Calculated properties

Crystal, Symmetry, Case, Method, Remark, Result, measured
delta3-molybdenum mononitride, -, "W_Mo (site 2 of 2), substitution level 1/16", optB86b-vdW, -, density of states within about 0.4 eV of the Fermi level 0.391 states/eV per atom, -
PbGa2GeTe2, C2/m, "sheet, 2 layers", r2SCAN+D3(BJ), -, electron affinity 4.45 eV, -
tetragonal ordered W0.5Mo0.5O3, P4cc, -, DFT (LDA), -, hole mass (harmonic mean over directions) 1.735 m_e, -
TiNiSi2, Pmn21, "(100) surface, 3.8 Å film", DFT-PBE, -, mean distance to the nearest neighbour 2.379 Å; distance between the film's outermost nuclei 2.293 Å; shortest distance between two atoms 2.292 Å, -
(001) alpha-cristobalite-like carbon dioxide surface, -, 7.1 Å slab, WC, -, electron affinity 3.72 eV, -
triclinic Si3GeN4O2, P1, -, DFT-PBEsol, doubtful, hole mass (harmonic mean over directions) 2.866 m_e, -
Bi2Te2Se, -, sheet, DFT-HSE06, doubtful, electron affinity 4.85 eV, -
TiVO3, R3c, -, DFT-PBE, -, volume 10.3 Å³ per atom, -
monoclinic ordered Ge0.5Si0.5O2, C2, -, DFT-PBEsol, -, volume 16.6 Å³ per atom, -
(010) monoclinic KEuAu2Al2 surface, Cm, 4.9 Å slab, DFT-PBE, -, surface energy 0.44 J/m², -
monoclinic ordered HfSe1.75Te0.25, Pm, -, r2SCAN+D3(BJ), -, lattice constant a 6.525 Å; lattice constant b 3.779 Å; lattice constant c 12.62 Å; β of the conventional cell 90.12 °, -
tetragonal ordered InAs0.4Sb0.6, I-4m2, -, PET-OMAD-S (machine-learned potential), -, shear modulus (Hill average) 21.66 GPa; Young's modulus (Hill average) 56.13 GPa; elastic constant C11 79.51 GPa; elastic constant C12 22.27 GPa; elastic constant C13 36.41 GPa; elastic constant C33 63.25 GPa, -
(100) orthorhombic LaNiGa2 surface, Cmmm, 4.3 Å slab, DFT-PBE, -, mean distance to the nearest neighbour 2.528 Å; distance between the film's outermost nuclei 3.454 Å; shortest distance between two atoms 2.360 Å, -
Pb3ZrTi2O9, Pmm2, "Sb substituting for Pb (site 2 of 2), 1 in 6", DFT (LDA), doubtful: it includes the strain energy of another functional's geometry, substitution energy 1.45 eV, -
monoclinic SnSi7C6Ge2, Pm, -, WC, -, density of states within about 0.4 eV of the Fermi level 0.111 states/eV per atom, -
orthorhombic CoNiAl2, Imm2, -, LAK, -, density of states within about 0.4 eV of the Fermi level 0.271 states/eV per atom; spin polarisation near the Fermi level 16.01 %; largest spin moment on one atom 1.178 μB, -
monoclinic BiSbTe3, C2/m, "ultrathin sheet, thickness 1 layer", PBE+D3(BJ), -, mean distance to the nearest neighbour 3.025 Å; height between the outermost atoms 7.508 Å; lattice constant a 4.290 Å; lattice constant b 7.449 Å, -
(11-20) rhombohedral AlVC2 surface, R3m, 9.8 Å slab, DFT (LDA), -, electron affinity 4.14 eV, -
tetragonal Cd3SeTe2, I-4m2, -, DFT-HSE06, -, calculated band gap 1.47 eV, -
TiIrSi2, P21/m, -, DFT-r2SCAN, -, shortest distance between two atoms 2.426 Å, -
4Hc-tantalum diselenide, P6_3mc, "ultrathin sheet, thickness 1 layer", PBE+D3(BJ), -, cleavage energy 0.58 J/m², -
(110) CsCl-type AlFe surface, -, 6.0 Å slab, DFT (LDA), -, density of states within about 0.2 eV of the Fermi level 1.311 states/eV per atom; spin polarisation near the Fermi level -64.48 %; largest spin moment on one atom 1.523 μB, -
CdHgTe2, R3m, "(11-20) surface, 6.9 Å film", LAK, -, ionization potential 5.15 eV, -
TiSnS4, P2/m, "sheet, 2 layers", r2SCAN+rVV10, -, ionization potential 6.75 eV, -
tetragonal Mg2Mn2N, P4/mmm, -, vdW-DF2, not the ground state, density of states within about 0.4 eV of the Fermi level 0.700 states/eV per atom; spin polarisation near the Fermi level -28.27 %; largest spin moment on one atom 3.683 μB, -
(100) orthorhombic ThNi surface, Pnma, 6.9 Å slab, DFT-r2SCAN, -, mean distance to the nearest neighbour 2.691 Å; distance between the film's outermost nuclei 5.819 Å; shortest distance between two atoms 2.647 Å, -
orthorhombic LiCaN, Pnma, -, DFT-r2SCAN, -, lattice constant a 8.478 Å; lattice constant b 3.647 Å; lattice constant c 5.522 Å; density 2.374 g/cm³; mean distance to the nearest neighbour 2.191 Å; shortest distance between two atoms 2.070 Å, "a = 8.471, b = 3.676, c = 5.537 Å (single crystal, single-crystal diffraction, on the paper's own axes)"
(100) monoclinic hafnia surface, C2/m, 12.6 Å slab, DFT-r2SCAN, -, ionization potential 5.90 eV, -
CoAg, P4/nmm, -, DFT-PBEsol, without LO-TO splitting, highest zone-center phonon frequency 271 cm⁻¹, -
(100) orthorhombic MnCoAs surface, Pmm2, 5.3 Å slab, DFT-PBEsol, -, work function 4.32 eV, -
beta-Ga2Se3, Cc, "(010) surface, 6.0 Å film", DFT-PBE, -, electron affinity 4.15 eV, -
CoPtCu5, Cm, "(010) surface, 3.9 Å film", DFT-PBEsol, -, net magnetic moment 0.30 μB per atom, -